First-principles data

Compound, Space group, System, Method, Remark, Result, measured
Mg6SiSnGe, Imm2, +0.8% biaxial strain in the (010) plane, PBE, -, volume per atom 23.5 Å^3/atom, -
NbW, Cmmm, -, LDA, -, N(E) within ~0.2 eV of EF 0.640 states/eV per atom; mean Fermi velocity ⟨vF⟩ 7.371 10⁵ m/s, -
NaLaZr₂O₆, "P4/mmm, no. 123", 9 GPa, PBE, doubtful, volume per atom 13.4 Å^3/atom, -
GeSiO₄, "P2₁, no. 4", uniaxial strain ε = +0.5% along [100], r2SCAN, -, "strain energy per atom -0.004 meV atom⁻¹; σ (uniaxial, tension positive) 0.273 GPa", -
Sn₃ZnO₄, "Pmm2, no. 25", +3% biaxial strain parallel to (001), MACE-MPA-0+D3(BJ) (machine-learned potential), -, strain energy per atom 13.88 meV atom⁻¹; average in-plane stress (σxx + σyy)/2 (tensile > 0) 4.022 GPa, -
CuTlF₄, "R3̄m, no. 166", -, PBE, -, volume per atom 13.8 Å^3/atom, -
Al₃PAs₂, "I4̄m2, no. 119", -, GW (G0W0 from PBE), -, computed smallest valence-to-conduction band gap at the same k-point 2.497 eV, -
Li₃La, "Pm3̄m, no. 221", -, r2SCAN, -, crystallographic density Dx 2.397 g cm⁻³; nearest-neighbor distance averaged over all atoms 3.395 Å; lattice parameter a 4.801 Å; minimum distance from La to any other atom 3.395 Å, -
wurtzite cadmium(II) telluride, -, -, HSE06@PBE, -, computed smallest valence-to-conduction band gap at the same k-point 1.295 eV, "CdTe (P63mc): band gap = 1.47 eV (film, UV-Vis absorption)"
TiBiO3, Pm-3m, -, PET-OMat-S (machine-learned potential), -, min. optical phonon freq. at Γ (imag. as negative) -86.07 cm-1, -
ZrPtS₂Se₂, -, "nanosheet, biaxial in-plane strain ε = +0.75%", PET-OMat-S (machine-learned potential), -, min. optical phonon freq. at Γ (imag. as negative) 51.35 cm-1, -
BaSrMn2O6, P63/mmc, -, r2SCAN, -, net magnetization 0.00 Bohr magnetons per atom, -
HfCl4, P2/c, -, PBE+D3(BJ), -, volume per atom 27.3 Å^3/atom, volume = 27.35 Å³/atom (diffraction)
Cs₂Na₂OBr₂, "I4/mmm, no. 139", -, r²SCAN+D4, -, computed band gap 1.30 eV, -
HfPtS4, P2/m, -, rev-vdW-DF2, -, enthalpy of formation -1.09 eV/atom, -
Ga₂SeS, -, nanosheet, r2SCAN, doubtful, E_vac − E_VBM 6.19 eV, -